Computed values

Experimentally, unstrained PtSn4 (Ccce) has a volume of 23.39 Å³/atom (diffraction). According to LDA, PtSn4 in #68 ((001) biaxial strain, ε = -3.6%) has a volume per atom of 21.7 A^3/atom. At the PET-OMat-S (machine-learned potential) level, CdBeSSe in Cm (remark: without LO-TO splitting) shows a maximum zone-center phonon frequency (no LO-TO splitting) of 583 1/cm. When unstrained O3SiZn (C2/c) is measured, the volume is 11.05 Å³/atom (diffraction). According to PBE, ilmenite-type O3SiZn (uniaxially strained by -1.5% along [1-100]) has a volume per atom of 9.3 A^3/atom. At the HSE03 level, a freestanding sheet of OPb (at the lattice parameters of SnO) shows an E_vac − E_CBM of 1.64 eV. According to GW (G₀W₀@PBE), cubic perovskite F3KMg in #221 has a computed band gap of 11.02 eV. At the HSE06 level, CdI2-type I2Mg ((0001) biaxial strain, ε = +2%) shows a computed band gap of 4.29 eV. At the WC level, 2H-Ag (starting from hexagonal close packing) shows a D(E) averaged from about 0.2 eV below to about 0.2 eV above E_F of 0.286 states/eV per atom and an average electron speed at the Fermi level of 13.39 10⁵ m/s. According to RPBE, delta-NNb has a D(E) averaged from about 0.2 eV below to about 0.2 eV above E_F of 0.476 states/eV per atom and an average electron speed at the Fermi level of 8.558 10⁵ m/s. According to PET-OMat-S (machine-learned potential), bcc Sb has a ΔE (vs. Pm-3m phase) of 203.6 meV/atom. According to PBE+D3(BJ), Ag3Cu3Sn2 in #6 ((001) biaxial strain, ε = -2%) has a D(E) averaged from about 0.2 eV below to about 0.2 eV above E_F of 0.250 states/eV per atom. Experimentally, unstrained FLi (NaCl structure, Fm-3m) has a band gap of 13.6 eV. According to GW (G₀W₀@LDA), FLi (uniaxially strained by +1.6% along [001]) has a computed smallest valence-to-conduction band gap at the same k-point of 13.96 eV. At the PBEsol level, Nb5P7Ta2 in #12 shows a computed band gap of 0.00 eV. According to SevenNet-0 (machine-learned potential), Ge4InLa4Sn in #83 has a B_0 of 58 GPa. According to LDA, SrCaCu2O4 in P4/mmm has a D(E) averaged from about 0.2 eV below to about 0.2 eV above E_F of 0.179 states/eV per atom. At the PBE level, AuCu4Y in #216 (+4.5% biaxial strain parallel to (001), zero out-of-plane strain) shows an average nearest-neighbour interatomic distance of 2.700 Å, a minimum first-shell distance around Y of 3.012 Å and a distance from yttrium to the furthest atom in its first coordination sphere of 3.188 Å. According to LDA, Mg3Cd2O5 in Immm (+3% biaxial strain in the (001) plane, other dimensions held) has an orientationally averaged effective hole mass (harmonic average) of 1.594 m_0, a total energy per atom referenced to zero strain of 20.23 meV/atom and an average of the two in-plane principal stresses (tension taken as positive) of 9.483 GPa. At the vdW-DF-C09 level, AlCuGeSe4 in #82 ((100) biaxial strain, ε = +2%) (remark: doubtful) shows an effective mass of electrons of 0.15 m_0. According to PBE+D3(BJ), Mo2NbS3Se3 in #156 has a formation enthalpy of -0.90 eV/atom. At the PBE level, Fe9Pt2Pd in P4/mmm (+3% biaxial strain in the (100) plane) shows a magnetic moment per atom of 2.15 μ_B/atom. At the PBEsol level, orthorhombic GeN2Zn ((001) biaxial strain, ε = +3%) (remark: doubtful) shows a total energy per atom referenced to zero strain of 22.82 meV/atom. According to PBE, C6GeSi5 in #156 has an orientationally averaged effective hole mass (harmonic average) of 0.604 m_0. According to PBE, antiperovskite AlCCo3 (at the lattice parameters of Co3ZnC) has a magnetic moment per atom of 0.00 μ_B/atom. At the r2SCAN level, ε-Fe2N-type CW2 ((10-10) biaxial strain, ε = +2.4%) shows a volume per atom of 12.9 A^3/atom. According to r2SCAN, AlBiLaO6Sc in #85 has a computed band gap of 2.96 eV.